Computed values

## GaNa₃O₅Si [Pna2₁]
HSE06 hybrid DFT results
theoretical minimum direct energy gap: 4.86 eV
theoretical band gap including spin-orbit coupling: 4.86 eV

## PaS₄Sc [C2/m]
rev-vdW-DF2 results
magnetization M: 0.0 μ_B/atom

## Co₂Ge₃O₁₂Sb [Cmm2]
r²SCAN+U results
crystallographic density Dx: 6.29 g/cm^3
E_hull (compound itself excluded from the hull): 60 meV per atom

## La₂NRu₂Sc₆Sn₄Sr₂ [P4/mmm]
r2SCAN meta-GGA results
V/N: 25 Å³ per atom

## FeHfSi [Pnma], double counting: fixed, kelvin: 600
r²SCAN+DMFT at 600 K with a fixed double counting, paramagnetic results
DMFT gap in the paramagnetic phase: 0.0 eV

## Ba3W2O9 [R-3c], interstitial Cl
the study of a defect (r²SCAN, against HSE06's band edges) results
defect formation energy at mid-gap under the most favorable growth conditions: 4.82 eV

## Be₂O₈P₂Pb [P2₁/c]
r2SCAN meta-GGA results
V/N: 12 Å³ per atom

## Ni3P2 [I4/mmm]
r2SCAN meta-GGA results
crystallographic density Dx: 5.99 g/cm^3
cohesive energy Ec: 4.63 eV per atom
electronic density of states at the Fermi level N(EF): 0.631 per eV per atom

## Ga₃Mo₆N₄ [P6̄m2]
r2SCAN meta-GGA results
B0: 250 GPa

## CNdY [R3̄m]
rev-vdW-DF2 results
remark: 4f moments left out
magnetization M: 0.0 μ_B/atom

## InIrO₄ [Cmmm]
r2SCAN meta-GGA results
B0: 206 GPa

## NaLa2S3 [P-3m1], (01-12) surface
r2SCAN meta-GGA results
surface energy per unit area: 0.5 J m-2

## magnesium carbodiimide [R3̄m]
HSE06 hybrid DFT results
theoretical band gap: 5.0 eV

## Pt4Cu4Al [I4/mmm]
r2SCAN meta-GGA results
B0: 203 GPa

## CuO₃RhZn [R3m]
HSE06 hybrid DFT results
V/N: 12 Å³ per atom

## sodium monosilicide [C2/c]
r²SCAN+rVV10 results
B0: 24 GPa
lab value: bulk modulus 24 GPa (powder, Murnaghan equation of state)

## SrHf(AsO4)2 [C2/m]
r2SCAN meta-GGA results
magnetization M: 0.0 μ_B/atom

## Cs₂PbSe₂ [P2₁/c]
r2SCAN meta-GGA results
ion-clamped dielectric constant (r²SCAN): 4.61

## Ag₂Au₄Sr [I4/mmm]
r²SCAN+rVV10 results
formation energy: -0.4 eV per atom

## Ir₈NaO₄₈Sr₁₅Ta₈ [I4̄], neutral O vacancy (VO), O-rich
r2SCAN meta-GGA results
energy of formation: 4.4 eV

## tantalum oxide tribromide [P4₂/mnm], (110)-oriented surface
r²SCAN+rVV10 results
ionization potential (IP): 7.2 eV

## Re₃VZr₂ [R3̄m], (202̄5)-oriented surface
r2SCAN meta-GGA results
work function Φ: 3.8 eV

## magnesium orthostannate [P4₁22]
HSE06 hybrid DFT results
theoretical band gap: 4.8 eV

## rock-salt rubidium fluoride, Ba dopant on a Rb site (BaRb)
a hydrogen-like model (on r²SCAN+rVV10's band mass) results
remark: a hydrogen-like estimate
ionisation energy of the defect's deepest level with respect to the nearer band edge (HSE06): 0.19 eV
HSE06 donor transition level of the dopant below the conduction-band minimum: 0.19 eV